monoclinic NbTiGe₂Si₂ in C2 (+1.6% equibiaxial strain in (100)) was studied in DFT-PBE, where its lattice constant a equals 4.929 Å, its b-axis lattice constant equals 8.673 Å, its c-axis lattice parameter equals 5.107 Å, its density equals 6.009 g/cm^3, its average nearest-neighbor distance equals 2.616 Å and its minimum first-shell distance around Ge equals 2.602 Å. tetragonal RuHfSn₂O₆ in I4/m was studied in DFT-PBEsol, where its mean atomic volume equals 12.6 Å³/atom. monoclinic Co₃Mn in P2/m was studied in DFT-PBE, where its net magnetic moment μ equals 2.05 Bohr magnetons per atom. In experiments on Co0.75Mn0.25 (alloy, Fm-3m), the saturation moment per atom is 0.5 μB (magnetisation). cubic SrH₂ (strontium hydride) in Fm-3m was studied in DFT-PBE, where its static dielectric constant ε0 equals 9.6.